r²SCAN gives the (110) surface plane of tungsten mononitride (WN) (space group Pm-3m) (d_slab = 6.7 Å) a near-Fermi-level density of states (DOS, window half-width ≈ 0.2 eV) of 0.513 states/eV per atom. SevenNet-0 (machine-learned potential) predicts that an Al substitutional on Co (site 2 of 3) in Ti2Co3Sn2 (space group R3m) (substituted fraction x = 1/12) has a substitution energy of 0.89 eV. rev-vdW-DF2 gives orthorhombic silicon(IV) selenide an average volume per atom of 27.7 Å3/atom. Measurements on it find a volume of 28.28 Å³/atom (diffraction). optB88-vdW gives La2Pd3AuSb4 (space group C222) a near-Fermi-level density of states (DOS, window half-width ≈ 0.4 eV) of 0.398 states/eV per atom. HSE03 predicts that Hf3Cu4Si2 (space group P-62m) has a calculated E_g of 0.00 eV. PBEsol predicts that a neutral Sr vacancy (8-fold site) in Sr4Mg3 (space group P6/mmm) (42-atom host supercell, Mg-rich regime) has an energy of formation of 0.69 eV. rev-vdW-DF2 gives the neutral Li interstitial in MgPb6S7 (space group P-1) (28-atom cell, μ_i = μ_i(pure element)) (remark: doubtful: it includes the strain energy of another functional's geometry) an energy of formation of 0.07 eV. WC gives Ca2RuRhO6 (space group C2/m) a near-Fermi-level density of states (DOS, window half-width ≈ 0.2 eV) of 0.695 states/eV per atom and a maximum atom-resolved spin moment of 0.000 μB. optPBE-vdW gives HfZr2Se2Te4 (space group Cm) a near-Fermi-level density of states (DOS, window half-width ≈ 0.4 eV) of 0.280 states/eV per atom. OFR2 gives a Te substitutional on I in Zr2IBr5 (space group Amm2) (substituted fraction x = 1/4) (remark: doubtful: it includes the strain energy of another functional's geometry) a substitution energy of 0.51 eV. r²SCAN gives Zr3S (space group I-4) an average volume per atom of 19.5 Å3/atom. HSE06 predicts that Cs2AgAuCl6 (space group I4/mmm) has an average volume per atom of 32.0 Å3/atom. In the lab, it shows a volume of 29.98 Å³/atom (diffraction). SOGGA gives a neutral Cu vacancy in Ti3Cu (space group Pm-3n) (32-atom cell, Ti-rich) (remark: doubtful: it includes the strain energy of another functional's geometry) an energy of formation of 2.67 eV. SG4 gives Zn substituting for Al in MgY2Al (space group P4/mmm) (1 in 8) (remark: doubtful: it includes the strain energy of another functional's geometry) a substitution energy of 0.41 eV. r²SCAN gives the neutral H interstitial in cadmium(II) sulfide (CdS) (space group R3m) (24-atom supercell) (remark: doubtful: the moment doesn't fit the electron count, so bands are partly filled on this k-mesh) a calculated largest gap near E_F of 1.313 eV and a calculated gap between the highest occupied and lowest unoccupied levels of 0.000 eV. In experiments on undoped CdS (wurtzite, P63mc), the band gap is 2.42 eV (at Γ). MACE-MPA-0 (machine-learned potential) predicts that a Nb substitutional on Ti in half-Heusler TiPtGe (space group F-43m) (substituted fraction x = 1/8) has a substitution energy of 1.40 eV. HSE06 gives a sheet of NiTa2Se6 an E_vac − E_F of 5.19 eV. HSE06 gives an Au substitutional on Cu in Ag3Cu (space group P4/nmm) (12.5% Au doping) a near-Fermi-level density of states (DOS, window half-width ≈ 0.4 eV) of 0.254 states/eV per atom. SevenNet-0 (machine-learned potential) gives CuZn2P2O8 (space group P-1) a G_VRH of 35.18 GPa, a Young's modulus E in the Hill approximation of 91.72 GPa, a Poisson's ratio (Hill) of 0.303, a longitudinal sound speed in the polycrystalline material of 5.444 km/s, a S-wave velocity of the polycrystalline material of 2.892 km/s and a θ_D from the mean sound velocity of 424.2 K. OFR2 predicts that La3Cu2 (space group I4/mmm) (remark: doubtful: it includes the strain energy of another functional's geometry) has a formation energy of -0.08 eV per atom. PBEsol gives a neutral Cs vacancy (3-fold site) in Cs2AuCdO (space group P-1) (30-atom cell, μ_i = μ_i(pure element)) an energy of formation of 1.22 eV. PBEsol predicts that the (10-11) surface plane of anti-CdCl2-type yttrium hypocarbide (d_slab = 15.2 Å) has a surface energy γ of 1.27 J m⁻². PBEsol predicts that Co2Pt2Ni3 (space group I4/mmm) (remark: without LO-TO splitting) has a highest phonon wavenumber at q = 0 (without LO–TO splitting) of 263 cm^-1. LDA predicts that HgZnSe2 (space group I-42d) has a calculated gap between the highest occupied and lowest unoccupied levels of 0.047 eV.